Calculated properties

When W₂MoSi₄Ge₂ [C2, #5] is calculated with PET-OMat-S (machine-learned potential), the atomic volume is 14.2 Å³/atom. When NiAs-type nickel(II) telluride [P6₃/mmc, #194] is calculated with DFT-PBEsol, the atomic volume is 17.7 Å³/atom. As measured, it has a volume of 18.15 Å³/atom (diffraction). We ran MACE-MPA-0 (machine-learned potential) on the bismuth ruthenium oxide BiRuO₃ [R3c, #161] and found that its atomic volume is 12.8 Å³/atom. When cadmium tin arsenide [R3̄m, #166] is calculated with DFT-PBEsol, the atomic volume is 22.2 Å³/atom. We ran DFT-PBE on Pt₁₂PdAu₂ intermetallic [C2/m, #12] and found that its atomic volume is 15.9 Å³/atom. We ran EAM (force field) on Fe₂Ni₃ intermetallic [C2/m, #12] and found that its atomic volume is 10.6 Å³/atom. We ran r2SCAN+rVV10 on ScGe2SbS5 [P3m1] and found that its atomic volume is 21.2 Å³/atom. When AgAu intermetallic [P4/mmm, #123] is calculated with RPBE, the atomic volume is 18.5 Å³/atom. We ran SevenNet-l3i5 (machine-learned potential) on Ba2CaHf2ZrO9 [Amm2] and found that its atomic volume is 14.7 Å³/atom. When ordered InP₀.₂₅Sb₀.₇₅ [Amm2, #38] is calculated with DFT-PBEsol, the atomic volume is 32.2 Å³/atom. When ordered Mg₂.₅Zn₀.₅Ga₀.₅Al₁.₅O₆ [Cm, #8] is calculated with MACE-MPA-0 (machine-learned potential), the atomic volume is 11.0 Å³/atom. When TiNbCoRu [Imma] is calculated with DFT-PBEsol, the atomic volume is 14.2 Å³/atom. We ran vdW-DF-cx on the molybdenum rhenium sulfide MoReS₄ [Pm, #6] and found that its atomic volume is 17.3 Å³/atom. When TiBr3 [P-1] is calculated with PBE+D3(BJ), the atomic volume is 26.5 Å³/atom. Experimentally, it has a volume of 27.89 Å³/atom (diffraction). When Fe2CoMn [P4/mmm] is calculated with DFT-PBEsol, the atomic volume is 10.8 Å³/atom. We ran DFT-PBEsol on wurtzite Si₀.₅Ge₀.₅ and found that its atomic volume is 21.2 Å³/atom.